Calculated properties

According to r2SCAN, tetragonal Ru2Be (space group I4/mmm, #139) has a net magnetic moment μ of 0.00 μB per atom.

At the r2SCAN level, tetragonal ZrNi4P2 (space group P42/mnm, #136) shows a mass per unit volume of 7.64 g/cm^3, a formation energy with respect to competing phases of -20 meV per atom, a cohesive energy (E_coh) of 5.29 eV per atom and a total density of states (TDOS) at EF of 0.82 per eV per atom.

At the PBEsol level, tetragonal YNbGeH (space group I4/mmm, #139) shows an electrical resistivity due to phonon scattering at 300 K along the least resistive direction of 13.61 μΩ-cm, a maximum-to-minimum directional resistivity ratio of 4.62, a phonon contribution to the electrical resistivity at 77 K (Ziman formula) of 2.41 μΩ-cm, a phonon-limited TCR at 300 K of 0.38 % per K, a Drude relaxation time at 300 K of 14.6 fs and a PBEsol plasma energy of 4.27 eV.

According to r2SCAN+rVV10, tetragonal NaZnP (space group P4/nmm, #129) has a formation enthalpy of -0.52 eV per atom.

At the optB86b-vdW level, monoclinic Ge2Br3Cl (space group P21, #4) shows a calculated band-gap energy of 1.81 eV.

When CaMg2Bi2 (P-3m1) is measured, the volume is 29.76 Å³/atom (diffraction). At the RPBE level, hexagonal CaMg2Bi2 (space group P63/mmc, #194) (compare: structure) shows a GGA-RPBE atomic volume of 32.47 Å^3/atom and an energy of formation E_f at the RPBE level of -0.496 eV per atom.

According to PBEsol, rhombohedral SrCdBiH (space group R-3m, #166) has a net magnetic moment μ of 0.00 μB per atom.

According to PBEsol with the coupling to phonons, tetragonal Ba2Mg (space group I4/mmm, #139) has an electronic specific heat coefficient γ of 13.04 mJ/(mol K²).